Formula  Symmetry  Case  Method  Remark  Calculated smallest direct gap [eV]  lab value
PbF3  -  (001)-oriented slab, thickness ≈ 9 Å  MVS  -  3.550  -
Ba2AlSiP  P21/m  (010) surface, 13.0 Å film  HSE06  -  0.807  -
cobaltite (CoAsS)  -  -  HSEsol  -  2.149  -
tetragonal TcCsO4(001) slab  -  7.0 Å thick film  LDA  -  3.486  -
rhombohedral Ge2Si7C(11-20) slab  #160  3.7 Å thick film  HSE06  doubtful  0.571  -
K3Na2I5  Immm  (100) surface, 9.5 Å film  PBEsol  -  3.375  -
trigonal GaAl2B3N6(10-10) slab  #157  12.8 Å thick film  PBEsol  -  2.430  -
trigonal InB3N4(11-20) slab  #156  6.9 Å thick film  PBEsol  -  0.273  -
orthorhombic RbHS(100) slab  #63  4.9 Å thick film  r2SCAN  -  3.655  -
monoclinic ordered W0.6Mo0.4S1.4Se0.6  #8  two-dimensional crystal, 2-layer  optB88-vdW  -  1.130  -
cubic YK2O6I(110) slab  #225  11.6 Å thick film  r2SCAN+D3(BJ)  -  2.300  -
monoclinic AuKCl2(100) slab  #12  12.2 Å thick film  HSE06  -  5.193  -
rhombohedral TlAsTe2(11-20) slab  #160  10.4 Å thick film  HSE06  -  1.407  -
hexagonal ordered Cs0.5Rb0.5YSe2  #187  -  PBEsol  -  2.496  -
Sr2YSbO6  P21/c  (010) surface, 11.7 Å film  SG4  -  2.454  -
orthorhombic SrO2(001) slab  #71  9.7 Å thick film  HISS  -  4.416  -
monoclinic AgYS2(100) slab  #10  19.4 Å thick film  HISS  -  3.500  -
hexagonal AlRbPH(11-20) slab  #186  5.9 Å thick film  HSE06  -  1.854  -
orthorhombic Mg2GeO4(010) slab  #55  4.5 Å thick film  HISS  -  5.479  Mg2GeO4 (spinel, Fd-3m): optical gap 5.1 eV (film, spectroscopic ellipsometry)
LaAuO3  P21/m  (100) surface, 15.3 Å film  r2SCAN  -  2.008  -
rhombohedral ZnRh2Ba(11-20) slab  #160  4.4 Å thick film  HSE06  doubtful  0.463  -
BaAgAlH6  F-43m  (110) surface, 8.1 Å film  PBEsol  -  1.012  -
SrSeO3  P21/m  (100) surface, 8.4 Å film  HSE12  -  5.766  -
orthorhombic CdSe(100) slab  #59  4.3 Å thick film  HISS  -  3.133  bulk CdSe (α, P63mc): band gap 1.74 eV (298 K)
rhombohedral GaCdSbSe(11-20) slab  #160  6.5 Å thick film  r2SCAN  -  1.319  -
rhombohedral ordered Ga0.5Al0.5Bi(11-20) slab  #160  4.5 Å thick film  HSE06  -  1.703  -
Mg2Zn3STe4  R3m  (11-20) surface, 8.6 Å film  HSEsol  -  2.796  -
monoclinic Bi2Te2Se(010) slab  #11  10.8 Å thick film  r2SCAN  doubtful: the cell's symmetry or starting geometry may have kept it from a lower structure  0.543  Bi2Te2Se (R-3m): band gap 0.3 eV (n-type)
HfSi2C3  Imm2  (100) surface, 8.0 Å film  r2SCAN  -  1.055  -
LiAlSi2O6  C2/c  (001) surface, 9.8 Å film  r2SCAN+D3(BJ)  -  3.982  -
LaBiO4  C2/c  (001) surface, 4.1 Å film  HSE06  -  2.575  -
monoclinic Cu2SiS3(010) slab  #9  16.6 Å thick film  HSEsol  -  2.026  bulk Cu2SiS3 (Cc): band gap 2.56 eV (powder)